First-principles data

PBEsol run on ordered Si0.5Ge0.5 (P-4m2, #115) finished: C33 = 136.1 GPa, C44 = 67.15 GPa, VRH Poisson's ratio = 0.223, empirical Vickers hardness estimate = 8.375 GPa, longitudinal sound velocity vl (polycrystalline) = 6.318 km/s, transverse elastic wave velocity in the polycrystal = 3.771 km/s
HSE06 run on ordered Si0.5Sn0.5 (P63mc, #186) finished: C33 = 143.5 GPa, C44 = 37.06 GPa, VRH Poisson's ratio = 0.225, empirical Vickers hardness estimate = 6.646 GPa, longitudinal sound velocity vl (polycrystalline) = 5.244 km/s, transverse elastic wave velocity in the polycrystal = 3.123 km/s
PBEsol run on NbRu5PtAl5 (I-4m2, #119) finished: C33 = 380.3 GPa, C44 = 117.4 GPa, VRH Poisson's ratio = 0.277, longitudinal sound velocity vl (polycrystalline) = 6.418 km/s, transverse elastic wave velocity in the polycrystal = 3.567 km/s, Debye temperature from elastic constants = 494.6 K
PBEsol run on Pt2NiZn (I4/mmm), spins ferromagnetic finished: C33 = 266.6 GPa, C44 = 106.7 GPa, maximum local spin moment = 0.682 μ_B, VRH Poisson's ratio = 0.341, longitudinal sound velocity vl (polycrystalline) = 4.568 km/s, transverse elastic wave velocity in the polycrystal = 2.244 km/s
PBEsol run on Cd5SeTe4 (I-4m2) finished: C33 = 53.72 GPa, C44 = 19.93 GPa, VRH Poisson's ratio = 0.351, longitudinal sound velocity vl (polycrystalline) = 3.272 km/s, transverse elastic wave velocity in the polycrystal = 1.567 km/s, Debye temperature from elastic constants = 163.7 K
PBEsol run on Na2Zn2AsP (P-4m2, #115) finished: C33 = 102.3 GPa, C44 = 8.56 GPa, VRH Poisson's ratio = 0.350, longitudinal sound velocity vl (polycrystalline) = 4.308 km/s, transverse elastic wave velocity in the polycrystal = 2.069 km/s, Debye temperature from elastic constants = 258.0 K
r2SCAN run on ordered Ba0.75Ca0.25S (P4/mmm, #123), fixed Ba3CaSe4 cell finished: C33 = 55.72 GPa, C44 = 21.47 GPa, VRH Poisson's ratio = 0.189, longitudinal sound velocity vl (polycrystalline) = 4.036 km/s, transverse elastic wave velocity in the polycrystal = 2.500 km/s, Debye temperature from elastic constants = 252.4 K
PBEsol run on SrAgSb (P-6m2, #187) finished: C33 = 57.58 GPa, C44 = 24.13 GPa, VRH Poisson's ratio = 0.251, longitudinal sound velocity vl (polycrystalline) = 3.766 km/s, transverse elastic wave velocity in the polycrystal = 2.170 km/s, Debye temperature from elastic constants = 236.7 K [measured: SrAgSb (P63/mmc): longitudinal speed of sound = 3.803 km/s (polycrystal, 295 K, ultrasonic pulse), transverse speed of sound = 2.236 km/s (polycrystal, 295 K, ultrasonic pulse), Debye temperature = 243 K (polycrystal, from elastic constants, from room-temperature ultrasonic sound velocities)]
r2SCAN run on PbHSeBr (P63mc) finished: C33 = 21.41 GPa, C44 = 6.38 GPa, VRH Poisson's ratio = 0.383
r2SCAN run on La2Te2HF (P-6m2) finished: C33 = 113.9 GPa, C44 = 45.12 GPa, VRH Poisson's ratio = 0.244, longitudinal sound velocity vl (polycrystalline) = 4.383 km/s, transverse elastic wave velocity in the polycrystal = 2.550 km/s, Debye temperature from elastic constants = 293.2 K
PBEsol run on CsCuSe (P63/mmc, #194) finished: C33 = 59.32 GPa, C44 = 16.60 GPa
r2SCAN run on Hf4Ru3Zn (P4/mmm, #123), fixed Hf4Fe3Zn cell finished: C33 = 349.5 GPa, C44 = 110.8 GPa, VRH Poisson's ratio = 0.298, longitudinal sound velocity vl (polycrystalline) = 5.274 km/s, transverse elastic wave velocity in the polycrystal = 2.830 km/s, Debye temperature from elastic constants = 374.7 K
r2SCAN run on CsMgIrCl6 (P312, #149) finished: C33 = 27.93 GPa, C44 = 6.71 GPa, VRH Poisson's ratio = 0.307, longitudinal sound velocity vl (polycrystalline) = 3.094 km/s, transverse elastic wave velocity in the polycrystal = 1.634 km/s, Debye temperature from elastic constants = 174.7 K
r2SCAN run on LiAgAl2Se4 (I-42m, #121) finished: C33 = 67.47 GPa, C44 = 17.79 GPa, VRH Poisson's ratio = 0.339, longitudinal sound velocity vl (polycrystalline) = 4.200 km/s, transverse elastic wave velocity in the polycrystal = 2.075 km/s, Debye temperature from elastic constants = 241.1 K
N12 run on YGeTaO6 (P312, #149) finished: C33 = 202.1 GPa, C44 = 80.52 GPa, median optical excitation energy = 8.703 eV, VRH Poisson's ratio = 0.298, longitudinal sound velocity vl (polycrystalline) = 6.352 km/s, transverse elastic wave velocity in the polycrystal = 3.408 km/s
PBEsol run on PtTl2F6 (P-3m1, #164) finished: C33 = 35.01 GPa, C44 = 8.17 GPa, VRH Poisson's ratio = 0.352, longitudinal sound velocity vl (polycrystalline) = 2.268 km/s, transverse elastic wave velocity in the polycrystal = 1.082 km/s, Debye temperature from elastic constants = 143.6 K
PBEsol run on CsLiInBi (R3m, #160) finished: C33 = 27.27 GPa, C44 = 11.27 GPa, VRH Poisson's ratio = 0.251, longitudinal sound velocity vl (polycrystalline) = 2.414 km/s, transverse elastic wave velocity in the polycrystal = 1.391 km/s, Debye temperature from elastic constants = 139.2 K
r2SCAN run on NiAgCu2In2 (P3m1, #156) finished: C33 = 210.0 GPa, C44 = 33.56 GPa, VRH Poisson's ratio = 0.350, longitudinal sound velocity vl (polycrystalline) = 4.230 km/s, transverse elastic wave velocity in the polycrystal = 2.030 km/s, Debye temperature from elastic constants = 273.6 K
LDA run on MoNi3Cu4 (P-4m2, #115) finished: C33 = 264.1 GPa, C44 = 102.8 GPa, maximum local spin moment = 0.000 μ_B, VRH Poisson's ratio = 0.377, longitudinal sound velocity vl (polycrystalline) = 5.569 km/s, transverse elastic wave velocity in the polycrystal = 2.475 km/s
HISS run on BaSrPb (P4/nmm, #129), fixed BaCaPb cell finished: C33 = 57.91 GPa, C44 = 12.82 GPa, VRH Poisson's ratio = 0.285, longitudinal sound velocity vl (polycrystalline) = 2.998 km/s, transverse elastic wave velocity in the polycrystal = 1.643 km/s, Debye temperature from elastic constants = 159.5 K
PBEsol run on LaMo2SiGeC (P4mm, #99) finished: C33 = 282.5 GPa, C44 = 92.02 GPa, VRH Poisson's ratio = 0.247, longitudinal sound velocity vl (polycrystalline) = 6.467 km/s, transverse elastic wave velocity in the polycrystal = 3.750 km/s, Debye temperature from elastic constants = 488.9 K
HSE06 run on BaNiPb3 (I4mm) finished: C33 = 81.72 GPa, C44 = 21.75 GPa, VRH Poisson's ratio = 0.288, longitudinal sound velocity vl (polycrystalline) = 2.938 km/s, transverse elastic wave velocity in the polycrystal = 1.603 km/s, Debye temperature from elastic constants = 175.4 K
r2SCAN run on SrMgGa4 (P-6m2, #187) finished: C33 = 58.62 GPa, C44 = 29.88 GPa, VRH Poisson's ratio = 0.265, longitudinal sound velocity vl (polycrystalline) = 4.183 km/s, transverse elastic wave velocity in the polycrystal = 2.365 km/s, Debye temperature from elastic constants = 283.1 K
HSE06 run on Mg2Zn2STe3 (R3m, #160) finished: C33 = 87.27 GPa, C44 = 15.56 GPa, VRH Poisson's ratio = 0.328, longitudinal sound velocity vl (polycrystalline) = 3.964 km/s, transverse elastic wave velocity in the polycrystal = 2.006 km/s, Debye temperature from elastic constants = 218.5 K
PBEsol run on ordered YTe0.5S0.5 (P63/mmc, #194) finished: C33 = 140.5 GPa, C44 = 74.68 GPa, VRH Poisson's ratio = 0.262, longitudinal sound velocity vl (polycrystalline) = 5.019 km/s, transverse elastic wave velocity in the polycrystal = 2.850 km/s, Debye temperature from elastic constants = 327.5 K
PBEsol run on BaCe4Y4 (I4/mmm) finished: C33 = 48.74 GPa, C44 = 35.03 GPa, VRH Poisson's ratio = 0.244, longitudinal sound velocity vl (polycrystalline) = 3.095 km/s, transverse elastic wave velocity in the polycrystal = 1.800 km/s, Debye temperature from elastic constants = 191.1 K
r2SCAN run on Ti3Fe2Pt (P4/mmm, #123) finished: C33 = 343.1 GPa, C44 = 73.86 GPa, VRH Poisson's ratio = 0.312, longitudinal sound velocity vl (polycrystalline) = 5.942 km/s, transverse elastic wave velocity in the polycrystal = 3.104 km/s, Debye temperature from elastic constants = 432.6 K
HSE06 run on CaTiH4 (R-3m, #166), fixed SrTiH4 cell finished: C33 = 125.6 GPa, C44 = 51.55 GPa, VRH Poisson's ratio = 0.145, longitudinal sound velocity vl (polycrystalline) = 6.868 km/s, transverse elastic wave velocity in the polycrystal = 4.426 km/s, Debye temperature from elastic constants = 659.6 K
HSE06 run on Sc4GaC2Sb (P-6m2, #187) finished: C33 = 216.1 GPa, C44 = 62.22 GPa, VRH Poisson's ratio = 0.220, longitudinal sound velocity vl (polycrystalline) = 6.489 km/s, transverse elastic wave velocity in the polycrystal = 3.890 km/s, Debye temperature from elastic constants = 493.0 K
r2SCAN run on Cs2KHfOF5 (I4mm, #107) finished: C33 = 70.26 GPa, C44 = 15.75 GPa, VRH Poisson's ratio = 0.285, longitudinal sound velocity vl (polycrystalline) = 3.549 km/s, transverse elastic wave velocity in the polycrystal = 1.946 km/s, Debye temperature from elastic constants = 238.9 K
HSE03 run on tungsten diboride (R-3m, #166) finished: C33 = 980.0 GPa, C44 = 312.8 GPa, VRH Poisson's ratio = 0.186, longitudinal sound velocity vl (polycrystalline) = 7.533 km/s, transverse elastic wave velocity in the polycrystal = 4.679 km/s, Debye temperature from elastic constants = 725.9 K
r2SCAN run on IrTi4Al5 (P4/mmm) finished: C33 = 177.2 GPa, C44 = 123.2 GPa, VRH Poisson's ratio = 0.243, longitudinal sound velocity vl (polycrystalline) = 6.680 km/s, transverse elastic wave velocity in the polycrystal = 3.893 km/s, Debye temperature from elastic constants = 513.8 K